DFT results

orthorhombic Ca3In2P4 in Pnnm by SevenNet-0 (machine-learned potential) → formation enthalpy -0.83 eV per atom
tetragonal Zn4SnSiO8 in I-4 by PBEsol → theoretical direct gap Eg,dir 1.788 eV
Hf3VC2N2 in R3m by PBEsol → N(E) within ~0.2 eV of EF 0.328 states/eV per atom
hexagonal Mg2WB6 in P6/mmm by PBE → formation enthalpy -0.20 eV per atom
tetragonal InLiO in P4/mmm by PBEsol → unit-cell parameter a 2.981 Å, unit-cell parameter c 4.459 Å, D_calc 5.772 g/cm³, average nearest-neighbor distance ⟨dNN⟩ 2.149 Å, minimum first-shell coordination distance d_min of Li 2.108 Å, longest Li bond length in the first coordination shell 2.108 Å
GeNi2O4 in I-42m, on the lattice of GeCu2O4 by AM05 (remark: doubtful) → N(E) within ~0.2 eV of EF 0.645 states/eV per atom, electron spin polarization in an energy window around EF -18.59 %
rhombohedral GaAlO3 in R3 by PBEsol → me* 0.33 m_e
rhombohedral NiMn in R-3m by MEAM (force field) → cell volume per atom 11.7 Å³ per atom [experiment: NiMn (P4/mmm): volume 11.89 Å³/atom (diffraction)]
rhombohedral NaMoO3 in R-3c, (0001) plane strained biaxially by -0.5% by PET-OMat-S (machine-learned potential) → cell volume per atom 11.7 Å³ per atom
monoclinic SiO2 in Cc, -4.5% uniaxial strain parallel to [100] by non-SCC DFTB (tight binding) (remark: doubtful) → cell volume per atom 14.0 Å³ per atom [experiment: unstrained SiO2 (Cc): volume 14.74 Å³/atom (diffraction)]
orthorhombic PbI2 in Cmce by optB86b-vdW → cell volume per atom 42.8 Å³ per atom [experiment: PbI2 (R-3m): volume 41.84 Å³/atom (diffraction)]
cubic NiSi in F-43m, at p = 12 GPa by LDA → N(E) within ~0.2 eV of EF 0.424 states/eV per atom, average electron speed at the Fermi level 9.234 10⁵ m/s
trigonal Si2CGe in P3m1 by GFN1-xTB (tight binding) → cell volume per atom 16.5 Å³ per atom
rutile TiO2 in P42/mnm, (001) plane strained biaxially by +1% by LDA → theoretical band gap 1.82 eV [experiment: unstrained TiO2 (rutile, P42/mnm): band gap 3.0 eV]
tetragonal ordered Sc0.5In0.5N in P4/mmm, +1% uniaxial strain parallel to [110] by r²SCAN0 → theoretical direct gap Eg,dir 2.941 eV
tetragonal ordered Ba0.5Ca0.5F2 in P4/mmm, (001) plane strained biaxially by +2% by r²SCAN (remark: doubtful) → hole effective mass mh* harmonically averaged over directions 2.587 m_e